First-principles data

crystal, symmetry, case, functional, remark, result, measured
SnB2TiO6, R-3, -, rev-vdW-DF2, -, hole conductivity effective mass (directional harmonic mean) 1.081 m_e, -
Ni2InAuSn2, P-4m2, on the lattice of Cu2InAuSn2, DFT (PBEsol), without LO-TO splitting, highest phonon wavenumber at q = 0 (without LO–TO splitting) 182 cm⁻¹, -
scheelite hafnium germanate, -, (001)-plane biaxial strain: +1.2%, DD-RSH-CAM+SOC, -, calculated minimum vertical band gap 7.541 eV, -
PdSn2, No. 225, "ε_[001] = +1.5%, uniaxial", HSE06 hybrid DFT, "doubtful: the k-mesh, or the interpolation on it, may be too coarse", volume per atom 22.7 Å^3/atom, unstrained PdSn2 (I41/acd): volume 21.37 Å³/atom (diffraction)
BaSrW2O8, No. 119, -, HSE06 hybrid DFT, -, E_form -2.65 eV per atom, -
Ag2CdSnSTe3, Cm, "-3% uniaxial strain along [010], other dimensions held", GW (G0W0 from r2SCAN), -, calculated energy gap 0.63 eV, -
In3Ga2As5, Imm2, on the lattice of In3Ga2P5, DFT-LDA, -, calculated minimum vertical band gap 0.207 eV, -
K3Au3P2, No. 166, -, r2SCAN meta-GGA, -, calculated density 5.959 g/cc; nearest-neighbor distance averaged over all atoms 2.765 Å; unit cell dimension a 6.164 Å; lattice parameter c 19.57 Å; mean distance between the gold site and the 2 closest atoms 2.402 Å, -